Computed values

ordered CdS$_{0.5}$Te$_{0.5}$ (R$\bar{3}$m) by DFT-PBEsol -> near-Fermi-level density of states (DOS, window half-width ≈ 0.2 eV) 0.257 states/eV per atom, avg. Fermi velocity v$_F$ 5.303 10⁵ m/s
NbMoCN (P3m1) by revPBE -> near-Fermi-level density of states (DOS, window half-width ≈ 0.2 eV) 0.316 states/eV per atom, avg. Fermi velocity v$_F$ 3.289 10⁵ m/s
ScH2 (Fm-3m), on the lattice of TiH2 by DFT-PBE -> near-Fermi-level density of states (DOS, window half-width ≈ 0.2 eV) 0.194 states/eV per atom, avg. Fermi velocity v$_F$ 6.378 10⁵ m/s
bcc barium, under uniaxial strain of +1.2% in the [111] direction by optB86b-vdW -> near-Fermi-level density of states (DOS, window half-width ≈ 0.2 eV) 1.243 states/eV per atom, avg. Fermi velocity v$_F$ 3.973 10⁵ m/s, strain energy E$_s$ 0.504 meV atom⁻¹, uniaxial stress (tension positive) 0.280 GPa
D022 titanium trialuminide by DFT (LDA) -> near-Fermi-level density of states (DOS, window half-width ≈ 0.2 eV) 0.436 states/eV per atom, avg. Fermi velocity v$_F$ 4.581 10⁵ m/s
indium (I4/mmm), under biaxial strain of +0.5% in the (110) plane by DFT-PBE -> near-Fermi-level density of states (DOS, window half-width ≈ 0.2 eV) 0.446 states/eV per atom, avg. Fermi velocity v$_F$ 15.12 10⁵ m/s, isotropically averaged Drude plasma energy 10.66 eV, (ρλ)_avg over directions 7.031 10⁻¹⁶ Ω m², ⟨σ$_∥$⟩ (tension positive) 0.295 GPa [measured: unstrained In (I4/mmm): plasma energy = 10.9 eV (unrestricted Drude plus two-Lorentz fit)]
HfZr$_2$CN$_2$ (P$\bar{3}$m1), keeping the HfNb$_2$CN$_2$ lattice by DFT (r2SCAN) -> near-Fermi-level density of states (DOS, window half-width ≈ 0.2 eV) 0.252 states/eV per atom, isotropically averaged Drude plasma energy 7.194 eV, Drude plasma frequency for light polarized in the basal plane 7.441 eV, Drude plasma energy ħω_p along the c axis 6.673 eV, (ρλ)_avg over directions 9.075 10⁻¹⁶ Ω m², (ρλ)_ab 8.554 10⁻¹⁶ Ω m²
diyttrium carbide (R$\bar{3}$m), under uniaxial strain of -1.5% in the [0001] direction by DFT-PBE -> near-Fermi-level density of states (DOS, window half-width ≈ 0.2 eV) 0.934 states/eV per atom, avg. Fermi velocity v$_F$ 2.119 10⁵ m/s, strain energy E$_s$ 1.634 meV atom⁻¹, uniaxial stress (tension positive) -1.527 GPa
AuPd$_2$InSn$_2$ (P$\bar{3}$m1) by DFT-PBE -> near-Fermi-level density of states (DOS, window half-width ≈ 0.2 eV) 0.370 states/eV per atom
RuIrAgMo (P3m1), keeping the RuIrAgCu lattice by DFT-PBEsol -> near-Fermi-level density of states (DOS, window half-width ≈ 0.2 eV) 0.709 states/eV per atom, avg. Fermi velocity v$_F$ 5.000 10⁵ m/s, isotropically averaged Drude plasma energy 6.409 eV, Drude plasma frequency for light polarized in the basal plane 7.104 eV, Drude plasma energy ħω_p along the c axis 4.722 eV, (ρλ)_avg over directions 7.289 10⁻¹⁶ Ω m²
Ta2AgAl5 (P4/mmm) by DFT-PBEsol -> near-Fermi-level density of states (DOS, window half-width ≈ 0.2 eV) 0.579 states/eV per atom, shear modulus (VRH average) 74.43 GPa, E$_{VRH}$ 189.0 GPa, elastic constant C$_{11}$ 201.8 GPa, elastic constant C$_{12}$ 130.7 GPa, elastic constant C$_{13}$ 87.09 GPa
TiTa$_3$ (Cmmm) by DFT-PBE -> near-Fermi-level density of states (DOS, window half-width ≈ 0.2 eV) 1.589 states/eV per atom, avg. Fermi velocity v$_F$ 3.456 10⁵ m/s
LaCu$_2$ (P6/mmm), P = 7.5 GPa by optB88-vdW -> near-Fermi-level density of states (DOS, window half-width ≈ 0.2 eV) 0.599 states/eV per atom, avg. Fermi velocity v$_F$ 5.415 10⁵ m/s
titanium aluminide (P$\bar{3}$m1) by DFT-PBEsol -> near-Fermi-level density of states (DOS, window half-width ≈ 0.2 eV) 0.757 states/eV per atom, avg. Fermi velocity v$_F$ 3.692 10⁵ m/s, shear modulus (VRH average) 62.95 GPa, E$_{VRH}$ 158.2 GPa, elastic constant C$_{11}$ 172.5 GPa, elastic constant C$_{12}$ 75.59 GPa [measured: TiAl (L1_0, P4/mmm): Young's modulus = 173 GPa (298 K); TiAl (P4/mmm): shear modulus = 58.5 GPa (single crystal, relaxed, resolved on {111}<11-2> slip system, from measured elastic constants)]
AlB2-type yttrium diboride (P6/mmm) by WC -> near-Fermi-level density of states (DOS, window half-width ≈ 0.2 eV) 0.324 states/eV per atom, avg. Fermi velocity v$_F$ 6.050 10⁵ m/s
PtCu$_3$ (Pm$\bar{3}$m), under biaxial strain of +0.75% in the (111) plane by DFT (LDA) -> near-Fermi-level density of states (DOS, window half-width ≈ 0.2 eV) 0.460 states/eV per atom, avg. Fermi velocity v$_F$ 5.210 10⁵ m/s